Simulation summary

PET-OMat-S (machine-learned potential) gives tetragonal Al2Co4NbTi (No. 115) ((001) plane strained biaxially by +1%) a volume per atom of 13 Å³ per atom.

DFT-PBE gives monoclinic H2InKS2 (No. 6) a calculated bandgap of 0.0 eV.

DFT-PBEsol predicts that Cd4SSe2Te (P3m1) has a bulk modulus of 50 GPa.

PET-MAD-S 1.6 (machine-learned potential) gives orthorhombic CdO3Zn2 (No. 44) ((001) plane strained biaxially by +1.5%) a volume per atom of 13 Å³ per atom.

DFT-PBEsol predicts that trigonal AgAuPdSn (No. 156) has a theoretical density of 10.85 g cm⁻³, an average distance from each atom to its closest neighbor of 2.707 Å, a lattice parameter along the a axis of 4.130 Å, a lattice constant c of 5.491 Å and a ⟨dNN⟩ (Ag site, 8-fold coordination) of 2.771 Å.

DFT-r2SCAN predicts that orthorhombic Al6NbTi2 (No. 21) has a volume per atom of 17 Å³ per atom.

HSE03 gives CoNiTi2O6 (R3) (+3.6% uniaxial strain along [0001]) (remark: not the ground state) a largest local spin magnetic moment μ_spin of 2.595 μB.

PET-OMAD-S (machine-learned potential) gives Cd3B2Ge3C2 (P-6m2) a formation energy from the elements of 0.9 eV/atom.

DFT-PBEsol predicts that orthorhombic ordered CdSe0.8Te0.2 (No. 44) (remark: doubtful: the gap is so narrow that the bands may be inverted) has an electron band mass of 0.04 mₑ.

HSE06@PBE gives orthorhombic ordered Al0.5Ga0.5P0.5As0.5 (No. 26) (1.5 GPa) a calculated Eg^dir of 2.040 eV.

DFT-r2SCAN predicts that cubic Ga2LiNi (No. 225) has a calculated bandgap of 0.0 eV.

PET-OMat-S (machine-learned potential) gives orthorhombic Li12Mn4O11S (No. 38) ((010) plane strained biaxially by +3%) (remark: not the ground state) a volume per atom of 12 Å³ per atom.

SevenNet-l3i5 (machine-learned potential) predicts that rhombohedral Cl3Li2 (No. 167) (remark: doubtful: it relaxed to a cell whose proportions differ from the given one's by over 8%) has a volume per atom of 20 Å³ per atom.

PET-MAD-S 1.6 (machine-learned potential) gives cubic O6SnSr2Ti (No. 225) ((001) plane strained biaxially by +2%) an E(ε) − E(0) of 10.68 meV/atom and an average in-plane stress (tensile positive) of 6.518 GPa.

DFT-PBE gives CdTe (remark: without LO-TO splitting) a highest phonon wavenumber at q = 0 (without LO–TO splitting) of 132 cm⁻¹. Measurements on it find a highest zone-centre phonon of 141 cm⁻¹ (Raman scattering).

r2SCAN+D3(BJ) gives monoclinic Mo3S5TaTe3 (No. 6) (under uniaxial strain of +1.6% in the [100] direction) a lattice parameter along the a axis of 5.874 Å, a b-axis length of 3.229 Å, a lattice constant c of 13.32 Å, a theoretical density of 6.651 g cm⁻³, an average distance from each atom to its closest neighbor of 2.497 Å and a shortest bond length from S to its first coordination sphere of 2.387 Å.